According to HSE06 hybrid DFT, the neutral V_Pd defect (site 3 of 3) in Sc6Pd5In [C2/m] (24-atom supercell, referenced to the pure elements) (remark: doubtful: it includes the strain energy of another functional's geometry) has a ΔEf of 2.50 eV.
At the r2SCAN meta-GGA level, the Au_Pd defect (site 2 of 2) in CaPd6In6 [Immm] (16.7% Au doping) shows a lattice constant a of 5.645 Å, a b-axis length of 9.115 Å, a c of 9.823 Å, a mean dopant–neighbour distance over the 10 closest atoms of 2.874 Å and a volumetric strain based on volume per atom of 1.676 %.
At the r2SCAN-L level, a (001)-oriented HgS surface [P42/mnm] (12.5 Å thick film) shows an electron affinity (EA) of 5.07 eV.
At the DFT-LDA level, a (001)-oriented CoGa2Al6 surface [Immm] (12.4 Å thick film) shows a D(E) averaged from about 0.2 eV below to about 0.2 eV above EF of 0.421 states/eV per atom.
At the HSEsol level, Zn2Mo3O8 [P63mc] (remark: doubtful: a label or description may not fit the structure that was computed) shows a theoretical largest energy gap near the Fermi level of 1.673 eV and a theoretical E_LUMO − E_HOMO of 1.673 eV. Measurements on it find a band gap of 1.75 eV (polar hexagonal A2Mo3O8 (kamiokite type), single crystal, optical transmittance).
According to HSE06 hybrid DFT, the neutral V_As defect (4-fold site) in NaBe4As3 [R-3m] (32-atom supercell) has a theoretical largest energy gap near the Fermi level of 0.582 eV and a theoretical E_LUMO − E_HOMO of 0.000 eV.
According to HSE06 hybrid DFT, a (110)-oriented AgCu surface [P4/mmm] (6.1 Å thick film) has a vacuum work function of 4.34 eV.
According to DFT (PBEsol), the neutral Ca_Mg defect in Ca3Mg2Cu2P4 [P-3m1] (33-atom supercell, referenced to the pure elements) has a ΔEf of 0.25 eV.